Calculated properties

Formula	Space group	Case	Method	Remark	Result	measured
La8Se11S	Pm	-	r2SCAN meta-GGA	-	formation enthalpy -2.37 eV atom⁻¹	-
In3Al2GaP6	C2/m, no. 12	-	r2SCAN meta-GGA	-	volume 18.5 Å³ per atom	-
L12 NbRu3	-	-1.6% biaxial strain parallel to (111)	PET-OMat-S (machine-learned potential)	-	lowest q = 0 optical phonon frequency ν_opt (minus sign if imaginary) 115.4 cm⁻¹	-
stannite Cu2ZnGeSe4	I-42m	+1.8% shear strain between [001] and [100]	r2SCAN meta-GGA	-	elastic strain energy 0.919 meV atom⁻¹; τ 0.754 GPa	-
Ag2PbS2Te	Imm2, no. 44	-	r2SCAN meta-GGA	-	formation enthalpy -0.15 eV atom⁻¹	-
Ti3Ge	Pm-3n	-	DFT-LDA	without LO-TO splitting	top zone-centre optical mode 319 cm⁻¹	-
Pd3Au	I4/mmm, no. 139	-0.75% biaxial strain parallel to (100)	GGA-PBEsol	-	mean density of states in a window of roughly ±0.2 eV centred on EF 1.572 states/eV per atom; average Fermi velocity 2.446 10⁵ m/s; elastic strain energy 0.616 meV atom⁻¹; half-trace of the in-plane stress tensor (compression negative) -1.028 GPa	-
Cd5S3SeTe	R3m	-	PET-OMat-S (machine-learned potential)	-	lowest q = 0 optical phonon frequency ν_opt (minus sign if imaginary) 23.78 cm⁻¹; average lattice thermal conductivity at 300 K 3.077 W/(m K); in-plane (⊥ c) lattice thermal conductivity at 300 K 3.528 W/(m K); lattice thermal conductivity parallel to c (300 K) 2.175 W/(m K); orientation-averaged phonon thermal conductivity at 300 K for isotopically pure material 3.131 W/(m K)	-
InSn	P4/mmm, no. 123	pressure: 3 GPa	optB88-vdW	-	mean density of states in a window of roughly ±0.2 eV centred on EF 0.525 states/eV per atom; average Fermi velocity 11.04 10⁵ m/s	-
ordered Ge0.8Sn0.2	C2/m, no. 12	-	PET-OMat-S (machine-learned potential)	-	volume 26.3 Å³ per atom	-
TiNb2N3	P63mc, no. 186	-	PET-OMAD-S (machine-learned potential)	-	formation enthalpy -1.11 eV atom⁻¹	-
wolframite-type magnesium molybdate	P2/c, no. 13	-2.4% biaxial strain parallel to (001)	GGA-PBEsol	-	volume 10.5 Å³ per atom	unstrained MgMoO4 (C2/m): volume 13.23 Å³/atom (293 K, diffraction)
TaPt	P4/nmm	-	HSE12s	-	mean density of states in a window of roughly ±0.2 eV centred on EF 0.335 states/eV per atom; average Fermi velocity 6.671 10⁵ m/s	-
Co4ZrTaSi4	Cmmm, no. 65	+1.6% biaxial strain parallel to (001)	r2SCAN meta-GGA	-	unit-cell edge length a 5.250 Å; unit-cell parameter b 9.773 Å; lattice parameter c 5.125 Å; calculated density 7.833 g/cm^3; average nearest-neighbour interatomic distance 2.345 Å; minimum first-shell distance around Ta 2.824 Å	-
Zr6PdSb	Pm-3, no. 200	same cell size and shape as Ti6PdSb	rSCAN	doubtful	mean density of states in a window of roughly ±0.2 eV centred on EF 0.503 states/eV per atom	-
MgGa2	C2/c, no. 15	-	GGA-PBEsol	-	formation enthalpy -0.10 eV atom⁻¹	MgGa2 (phase not stated): formation enthalpy -27.72 kJ/mol (derived from measured fusion and liquid mixing enthalpies, fusion and mixing calorimetry)